Calculated properties

With PBEsol, we obtain for delafossite ScCuO2 in R-3m (at 1.5 GPa) a lowest zone-center optical phonon frequency (negative if imaginary) of 133.3 cm^-1, a relative permittivity ε$_r$ (electronic contribution, averaged over directions) of 6.095, a n$_{avg}$ (long-wavelength limit, mean over directions) of 2.469 and an extraordinary minus ordinary refractive index of -0.167.

With revPBE+D3(BJ), we obtain for BiSbTe$_3$ in R3m, No. 160 a cell volume per atom of 32 Å3/atom.

Calculations on magnesium iodide in R$\bar{3}$m, No. 166 (+3% biaxial strain in the (0001) plane) with LDA yield a strain energy E$_s$ of 10.01 meV per atom and a mean in-plane stress (negative in compression) of 1.601 GPa.

With vdW-DF-cx, we obtain for ordered Ga$_{1.5}$Al$_{0.5}$BN$_3$ in Amm2, No. 38 (at 2 GPa) an average electron effective mass of 0.32 m0.

With MACE-MPA-0+D3(BJ) (machine-learned potential), we obtain for tetragonal bismuth oxychloride in P4/nmm, No. 129 (remark: without LO-TO splitting) a maximum zone-center phonon frequency (no LO-TO splitting) of 474 cm^-1.

With PBE+D3(BJ), we obtain for ScSb$_3$STe$_5$ in R3m, No. 160 a harmonic average of the effective mass of holes over crystal directions of 0.181 m0.

With PET-OMAD-S (machine-learned potential), we obtain for B$_5$P$_3$As$_2$ in R3m, No. 160 an isotropic shear modulus μ (Hill approximation) of 119.8 GPa, an aggregate Young's modulus Y (VRH) of 283.2 GPa, an elastic stiffness coefficient c$_{11}$ of 323.4 GPa, an elastic stiffness coefficient c$_{12}$ of 69.63 GPa, an elastic stiffness coefficient c$_{13}$ of 52.74 GPa and an elastic stiffness coefficient c$_{33}$ of 338.0 GPa.

Calculations on BeZnSeTe in P3m1, No. 156 (-1.5% biaxial strain in the (0001) plane) with PBEsol yield a cell volume per atom of 22 Å3/atom.

With vdW-DF-cx, we obtain for Sr2TiNbO6 in P4/mmm (-3% biaxial strain in the (001) plane) a near-Fermi-level density of states (DOS, window half-width ≈ 0.2 eV) of 0.192 states/eV per atom.

Calculations on Si$_7$C$_9$ in Pmm2, No. 25 (at 1 GPa) with rVV10 yield a cell volume per atom of 14 Å3/atom.

Calculations on tetragonal hafnium oxide with PBE yield a lattice parameter a of 3.604 Å, a lattice constant c of 5.264 Å, a mass per unit volume of 10.22 g/cm^3, a mean nearest-neighbour distance of 2.069 Å, a shortest center-to-vertex distance in the Hf coordination polyhedron of 2.069 Å and a maximum first-shell Hf–neighbour separation r$_{max}$ of 2.069 Å. In experiments on HfO2 (phase not stated), the density is 10.108 g/cm³ (X-ray diffraction).

Calculations on AuNi3Ag2Sn2 in Pmm2 with SevenNet-l3i5 (machine-learned potential) yield an isotropic shear modulus μ (Hill approximation) of 22.33 GPa, an aggregate Young's modulus Y (VRH) of 63.27 GPa, a polycrystalline Poisson's ratio ν (Hill average) of 0.417, a longitudinal wave velocity of the polycrystalline aggregate of 3.819 km s⁻¹, an aggregate shear-wave velocity V$_S$ of 1.442 km s⁻¹ and a Debye temperature from elastic constants of 193.4 K.

With SevenNet-0 (machine-learned potential), we obtain for Ag$_2$Au$_2$OSe in Amm2, No. 38 an isotropic shear modulus μ (Hill approximation) of 9.49 GPa and an aggregate Young's modulus Y (VRH) of 26.64 GPa.

Calculations on B27 iron monoboride with r2SCAN yield a near-Fermi-level density of states (DOS, window half-width ≈ 0.2 eV) of 0.568 states/eV per atom, a DOS spin polarization near E$_F$ of -40.85 % and a largest atomic spin magnetic moment of 2.002 μ_B. When it is measured, the ordered moment is 1.1 μB (for Fe, 4 K, magnetisation).

Calculations on TaNbO$_5$ in Pm, No. 6 (-1% biaxial strain in the (010) plane) with PBE (remark: doubtful) yield an average electron effective mass of 0.48 m0.

Calculations on magnesium silicon nitride in P3m1, No. 156 (at 12 GPa) with PW91 yield a cell volume per atom of 10 Å3/atom.

Calculations on Zr$_3$Se$_2$S$_4$ in P$\bar{1}$, No. 2 (-0.5% biaxial strain in the (001) plane) with PBE+D3(BJ) (remark: doubtful) yield an average electron effective mass of 0.47 m0.

Calculations on HfSi$_3$O$_8$ in Fmm2, No. 42 with r2SCAN yield an average electron effective mass of 0.67 m0.

With LDA, we obtain for lithium aluminum disulfide in P3m1, No. 156 an average electron effective mass of 0.26 m0.

With PBEsol, we obtain for Th$_2$AlH$_4$ in I4/mcm, No. 140 a cell volume per atom of 13 Å3/atom.

With r2SCAN, we obtain for TaSiAs in P4/nmm, No. 129 (+1% biaxial strain in the (001) plane) a near-Fermi-level density of states (DOS, window half-width ≈ 0.2 eV) of 0.264 states/eV per atom, a strain energy E$_s$ of 3.491 meV per atom and a mean in-plane stress (negative in compression) of 3.353 GPa.

With r2SCAN, we obtain for fluorite-type CoSi2 in Fm-3m a near-Fermi-level density of states (DOS, window half-width ≈ 0.2 eV) of 0.321 states/eV per atom and an average band velocity magnitude at E$_F$ of 7.903 10⁵ m/s.

With rigid-ion Morse (force field), we obtain for magnesium metasilicate in Cm, No. 8 (remark: doubtful: it relaxed to a cell whose proportions differ from the given one's by over 8%) a cell volume per atom of 10 Å3/atom. When MgSiO3 (Pbca) is measured, the volume is 10.39 Å³/atom (diffraction).

Calculations on rhombohedral MgHfP2 in R-3m with LDA yield a near-Fermi-level density of states (DOS, window half-width ≈ 0.2 eV) of 0.181 states/eV per atom and an average band velocity magnitude at E$_F$ of 6.444 10⁵ m/s.